First-principles data

PtTeICl [P21/m] by HSE06 => computed band gap 0.53 eV
SiTe2 [I-42d] by G0W0 with spin-orbit coupling => computed band gap 1.39 eV
YCr(BO3)2 [R-3] by HSE06 => computed band gap 5.18 eV
V5K3O14 [P31m] by r²SCANh => computed band gap 3.29 eV
Bi(N3)3 [P-1] by HSE06 => computed band gap 3.19 eV
Cd4SrLi [P6/mmm] by r2SCAN => computed band gap 0.00 eV
GaCdSbTe [Pmn2_1] by HSE06 => computed band gap 0.94 eV
BiAg2O3 [Pnn2] by HSE06 => computed band gap 1.79 eV [experiment: band gap = 1.25 eV (orthorhombic Pnn2, ceramic, spectroscopic ellipsometry)]
CoFe7 [R-3m] by r2SCAN => computed band gap 0.00 eV
Hf4PdC3 [R-3m] by HSE06 => computed band gap 0.00 eV
Bi2Ba3O6 [I4/mmm] by HSE06 => computed band gap 1.05 eV
CdCuAgSiSe4 [Pc] by HSE06 => computed band gap 1.46 eV